Simulation summary

1. Hf5Ir3 (P63/mcm), Ti substituting for Hf (8-fold site), 1 in 20: HSE12 DOS within ~0.4 eV of E$_{F}$ 0.641 states/eV per atom
2. Nb6FeSn (Pm-3): DFT-LDA DOS within ~0.4 eV of E$_{F}$ 1.083 states/eV per atom
3. CaLa$_{2}$CBi (P4/mmm, #123): HISS DOS within ~0.4 eV of E$_{F}$ 0.366 states/eV per atom, polycrystalline shear modulus in the Voigt-Reuss-Hill approximation 45.81 GPa, aggregate Young's modulus Y (VRH) 110.6 GPa, elastic tensor component C$_{11}$ 141.5 GPa, elastic tensor component C$_{12}$ 23.13 GPa, elastic tensor component C$_{13}$ 30.91 GPa
4. ZrTa$_{3}$C$_{4}$ (I4/mmm, #139), point defect $\mathrm{Vac_{Ta}}^{0}$ (site 2 of 2), supercell size: 32 atoms: MS-PBEl DOS within ~0.4 eV of E$_{F}$ 0.240 states/eV per atom
5. Mn$_{2}$FeSi (I4/mmm, #139), point defect $\mathrm{As_{Si}}$, on 1 of 8 sublattice sites: GGA-PBEsol (remark: doubtful) DOS within ~0.4 eV of E$_{F}$ 0.874 states/eV per atom, spin polarisation near the Fermi level 74.29 %, total magnetic moment per cell 17.05 Bohr magnetons, maximum site-projected spin moment 2.438 Bohr magnetons
6. ScPd5Al4 (P4/mmm), W substituting for Sc, 1 in 4: OFR2 DOS within ~0.4 eV of E$_{F}$ 0.479 states/eV per atom
7. HfZrC (P3m1, #156), point defect $\mathrm{N_{C}}$, on 1 of 9 sublattice sites: DFT-LDA DOS within ~0.4 eV of E$_{F}$ 0.813 states/eV per atom
8. Ba$_{4}$BiSe$_{2}$ (I4$_{1}$/amd, #141), point defect $\mathrm{Bi_{i}}^{0}$, supercell size: 28 atoms: HSE06 hybrid DFT DOS within ~0.4 eV of E$_{F}$ 0.409 states/eV per atom
9. C15 LaRh$_{2}$ (Fd$\bar{3}$m, #227): HISS (remark: doubtful: the average over energy may be far from the value at the Fermi level itself, and can even change the other way) DOS within ~0.4 eV of E$_{F}$ 0.390 states/eV per atom
10. Nb$_{2}$MoSe$_{2}$Te$_{4}$ (P3m1, #156), point defect $\mathrm{P_{Se}}$ (site 2 of 2), x_P = 25%: HSE06 hybrid DFT DOS within ~0.4 eV of E$_{F}$ 0.450 states/eV per atom
11. Zr$_{2}$Co$_{3}$Si$_{4}$ (Cmce, #64): HSE12 DOS within ~0.4 eV of E$_{F}$ 0.312 states/eV per atom
12. gamma′-Co$_{4}$N: AM05 DOS within ~0.4 eV of E$_{F}$ 1.256 states/eV per atom, spin polarisation near the Fermi level -72.67 %, maximum site-projected spin moment 1.911 Bohr magnetons; vs experiment: Co4N (Pm-3m): ordered moment = 1.43 μB (film, for Co, 300 K, XMCD)
13. AgCu$_{2}$MnSe$_{4}$ (I$\bar{4}$2m, #121): r2SCAN meta-GGA DOS within ~0.4 eV of E$_{F}$ 0.548 states/eV per atom, spin polarisation near the Fermi level 41.03 %, maximum site-projected spin moment 3.314 Bohr magnetons
14. NiAg$_{4}$Al$_{5}$ (Pm, #6): GGA-PBEsol DOS within ~0.4 eV of E$_{F}$ 0.275 states/eV per atom
15. MgAgSe2O6 (C2/m), neutral O interstitial, 30-atom cell: HSE06 hybrid DFT DOS within ~0.4 eV of E$_{F}$ 0.162 states/eV per atom
16. Mg$_{3}$HfZr$_{12}$ (P4/mmm, #123): r2SCAN meta-GGA DOS within ~0.4 eV of E$_{F}$ 1.052 states/eV per atom